r²SCAN run on ZrTaMo2 in Fm-3m finished: density = 11.00 g/cm³, mean distance to the nearest neighbour = 2.833 Å, lattice constant a = 6.543 Å, mean distance from the Mo site to its 8 nearest neighbours = 2.833 Å
r²SCAN run on GeSSc₂Te₃ in R3m, #160, (0001) biaxial strain, ε = +0.5% finished: density of states within about 0.2 eV of the Fermi level = 0.247 states/eV per atom
r²SCAN run on Ag₃GeY in P4mm, #99 finished: resistivity times mean free path, ρλ (along c) = 14.53 10⁻¹⁶ Ω m²
HSE run on CoCuTiW in Pmmm, #47, uniaxially strained by +2% along [001], zero transverse strain finished: lowest optical phonon at the zone centre (negative if imaginary) = 120.0 cm⁻¹
r²SCAN run on AlCaIn₃ in I4mm, #107, at 2 GPa finished: lattice constant a = 4.657 Å, lattice constant c = 11.62 Å, density = 5.424 g/cm³, mean distance to the nearest neighbour = 2.840 Å, mean distance from the In site to its first shell of neighbours = 2.838 Å
GGA-PBEsol run on ordered Ba₀.₅Ca₀.₅Se in P6₃/mmc, #194 finished: lowest optical phonon at the zone centre (negative if imaginary) = 53.58 cm⁻¹, mean lattice thermal conductivity at 300 K = 3.809 W/(m K), lattice thermal conductivity across the c axis at 300 K = 3.713 W/(m K), lattice thermal conductivity along the c axis at 300 K = 4.002 W/(m K), mean lattice thermal conductivity at 300 K with a single isotope of each element = 3.909 W/(m K)
revPBE0+SOC run on ScAlN2 in Pmmn finished: calculated smallest direct gap = 2.783 eV
vdW-DF-cx run on AlNbW in Imma, #74 finished: lowest optical phonon at the zone centre (negative if imaginary) = 73.97 cm⁻¹
LDA run on B19 TiAu in Pmma, +1% biaxial strain in the (001) plane finished: net moment = 0.23 μB/atom
EAM (force field) run on FePd₃ in I4/mmm, #139 finished: volume = 14.0 Å³/atom
MACE-MPA-0 (machine-learned potential) run on NiPt₅Rh₂ in I4/mmm, #139 finished: transverse speed of sound in a polycrystal = 2.242 km/s, elastic Debye temperature = 305.2 K
LDA run on FeSiY in P4/nmm, #129 finished: density of states within about 0.2 eV of the Fermi level = 0.973 states/eV per atom
MACE-MPA-0 (machine-learned potential) run on Ga₄O₈Si in C2/m, #12 finished: volume = 10.9 Å³/atom
PET-MAD-S 1.6 (machine-learned potential) run on ordered Hf₁.₅Zr₀.₅Rh in P4/mmm, #123 finished: energy of formation = -0.60 eV/atom
PBEsol+D3 run on BN in F-43m, +4.5% shear strain between [110] and [001] finished: energy relative to the unstrained cell = 17.30 meV/atom, shear stress = 20.91 GPa
HISS+SOC run on HfYZr₂ in P4/mmm, #123 (remark: without LO-TO splitting) finished: top optical phonon = 151 cm-1
r²SCAN run on Ni₄SnY in Cmmm, #65, at the lattice parameters of YNi₄Ge (remark: without LO-TO splitting) finished: top optical phonon = 381 cm-1
r²SCAN run on Ba4N2HI in R-3m, +2.25% uniaxial strain along [0001] finished: static permittivity = 56.5
PET-MAD-S 1.6 (machine-learned potential) run on CaCs₂MgSe₆Y₂ in Amm2, #38 finished: energy of formation = -1.89 eV/atom
PET-OMAD-S (machine-learned potential) run on Cd3InGa2P3Se3 in Cm finished: volume = 24.6 Å³/atom
RPA@r2SCAN run on Ti3SeS5 in P31m finished: energy of mixing from TiSe2 and TiS2 in the P-3m1 structure = 4.320 meV/atom
HISS run on PdTe₅ in P2/m, #10, [100]–[010] shear strain: +5.4% finished: calculated band gap = 0.00 eV
r²SCAN run on AlSb₂Ti₆ in P6̄2m, #189 finished: density = 5.616 g/cm³, mean distance to the nearest neighbour = 2.676 Å, lattice constant a = 7.091 Å, lattice constant c = 3.787 Å, mean distance from the Al site to its 9 nearest neighbours = 2.626 Å
TPSS run on ordered Ge₀.₇₅Sn₀.₂₅ in P3̄m1, #164 finished: volume = 26.6 Å³/atom
LDA run on BrIK₄O in I4mm, #107 (remark: doubtful) finished: mean electronic relative permittivity = 2.968, long-wavelength refractive index (mean over directions) = 1.723
LDA run on CGe₅Sn₂ in Cmm2, #35 (remark: without LO-TO splitting) finished: top optical phonon = 497 cm-1
r2SCAN+D3(BJ)-ATM run on BeHg₂Te₅Zn₂ in R3m, #160 finished: hole mass (harmonic mean over directions) = 0.172 m_e
GGA-PBEsol run on InPd₃ in Pm3̄m, #221 finished: lowest optical phonon at the zone centre (negative if imaginary) = 125.2 cm⁻¹
r2SCAN+SOC run on Zr8AlIn in P4/m finished: energy of formation = -0.20 eV/atom
optB86b-vdW run on alpha-cristobalite GeO₂ in P4₁2₁2, #92, +2.25% uniaxial deformation along [100] finished: calculated smallest direct gap = 3.493 eV; vs measured: unstrained GeO2 (rutile, P42/mnm): band gap 4.68 eV (10 K, optical absorption)
GGA-PBEsol run on Br₂ILa in Cmcm, #63 finished: hole mass (harmonic mean over directions) = 0.705 m_e, shear modulus (Hill average) = 10.13 GPa, Young's modulus (Hill average) = 25.01 GPa, Poisson's ratio (Hill average) = 0.234, longitudinal speed of sound in a polycrystal = 2.319 km/s, transverse speed of sound in a polycrystal = 1.366 km/s
HSEsol run on MgPd₂Y in P4/mmm, #123 finished: calculated band gap = 0.00 eV